DFT results

Experiment gives Ga2MnSe4 (I-4) a = 5.677, c = 10.761 Å (defect chalcopyrite). Calculations on Ga2MnSe4 [I-4, tetragonal] with HSE06 yield a lattice parameter a of 5.744 Å, a length of lattice vector c of 10.85 Å, a mass density of 4.732 g/cc, a ⟨dNN⟩ of 2.443 Å, a distance from gallium to the closest atom in its first coordination shell of 2.422 Å and a d_max from Ga to its first coordination shell of 2.423 Å.
Calculations on V4Pd [Fmmm] (at 12 GPa) with r2SCAN yield a lattice parameter a of 3.037 Å, a unit-cell parameter b of 4.205 Å, a length of lattice vector c of 20.13 Å, a mass density of 8.016 g/cc, a ⟨dNN⟩ of 2.482 Å and a distance from vanadium to the closest atom in its first coordination shell of 2.455 Å.